Computed values

compound  symmetry  case  expt.  functional  result
Sc3NiGa3Ge2  P-62m  (10-10) surface, 11.4 Å film  -  HSE06  electronic density of states near the Fermi level (within about 0.2 eV) 0.190 states/eV per atom
(110) inverse Heusler Mn$_2$CoGa surface  F$\bar{4}$3m  8.0 Å thick film  bulk Mn2CoGa (F-43m): band gap = 0 eV (metallic, no gap)  HSE06  theoretical band-gap energy 0.00 eV